Crystal  Symmetry  System  Method  Remark  Result  experiment
NbP  I41md  -  PET-OMAD-S (machine-learned potential)  -  bulk modulus 177 GPa  bulk modulus = 207 GPa (synchrotron XRD in a diamond anvil cell)
calcite-type indium(III) borate  -  -  PET-MAD-S 1.6 (machine-learned potential)  -  V/N 10 A^3/atom  volume = 10.36 Å³/atom (296 K, diffraction)
CaAl2Si2-type Cd₂BaAs₂  P-3m1  -  DFT (PBEsol)  -  lattice constant a 4.503 Å; unit cell dimension c 7.607 Å; density ρ 6.364 g/cc; mean nearest-neighbor separation 2.838 Å  a = 4.492, c = 7.689 Å (powder X-ray diffraction)
ZrTaSi  Ima2  -  DFT (PBEsol)  -  polycrystalline longitudinal sound velocity 5.862 km s⁻¹; polycrystalline transverse sound velocity 3.480 km s⁻¹; θD^el 444.6 K  -
C  R-3m  -1% biaxial strain in the (0001) plane  HSE06 hybrid DFT  -  calculated band gap 0.0 eV  unstrained C (diamond, Fd-3m): band gap = 5.5 eV (300 K)
phi-In₂Ag  -  +1% equibiaxial strain in (001), other strain components zero  DFT (PBEsol)  -  mean nearest-neighbor separation 2.907 Å; minimum first-shell distance around Ag 2.800 Å; longest Ag bond length in the first coordination shell 2.961 Å  -
hcp Hf  P63/mmc  -  DFT-LDA  -  D(E) averaged from about 0.2 eV below to about 0.2 eV above EF 0.813 states/eV per atom; average vF 3.794 10⁵ m/s  -
Pd₂GeSi  P4/mmm  -  r2SCAN meta-GGA  without LO-TO splitting  highest optical phonon frequency at Γ 323 cm-1  -
Al₂TaB₆  R-3m  -  revPBE  doubtful: it includes the strain energy of another functional's geometry  excess enthalpy over a mechanical mixture of P6/mmm AlB₂ and P6/mmm TaB₂ 22.55 meV/atom  -
lithium nitrate  R-3c  -  HSE06@PBE  -  calculated Eg^dir 5.587 eV  -
MoTa  Pm-3m  -  DFT (PBEsol)  -  E_form -0.2 eV/atom  -
antifluorite dirubidium telluride  Fm-3m  [001] axis strained by -3%, remaining dimensions unchanged  DFT (PBE)  -  calculated Eg^dir 2.169 eV  -
CsCl-type AgLi  -  -  PBE+D3  without LO-TO splitting  highest optical phonon frequency at Γ 348 cm-1  -
InGa2N3  I-4m2  -  PBEsol on HSE06 bands with spin–orbit coupling  -  300 K electron mobility averaged over x, y and z 2056 cm² V⁻¹ s⁻¹; 300 K electron mobility parallel to the basal plane 2016 cm² V⁻¹ s⁻¹; mobility of electrons parallel to the c axis at T = 300 K 2135 cm² V⁻¹ s⁻¹; direction-averaged hole drift mobility at 300 K 100.3 cm² V⁻¹ s⁻¹; in-plane (ab) hole mobility at 300 K 104.9 cm² V⁻¹ s⁻¹; mobility of holes in the c direction at 300 K 90.99 cm² V⁻¹ s⁻¹  InGa2N3 (alloy, P63mc): electron mobility = 65 cm²/(V s) (film, doped, 300 nm, 1.7e+19 carriers per cm³, along c, 295 K, Hall mobility, mid-infrared optical Hall effect), electron mobility = 30 cm²/(V s) (film, doped, 300 nm, 1.7e+19 carriers per cm³, in the basal plane, 295 K, Hall mobility, mid-infrared optical Hall effect)
TlSe-type thallium indium sulfide  I4/mcm  -  r²SCAN+rVV10  doubtful: it includes the strain energy of another functional's geometry  E_form -0.7 eV/atom  -
L12 Cu₃Au  -  -  EAM (force field)  -  V/N 13 A^3/atom  volume = 13.08 Å³/atom (diffraction)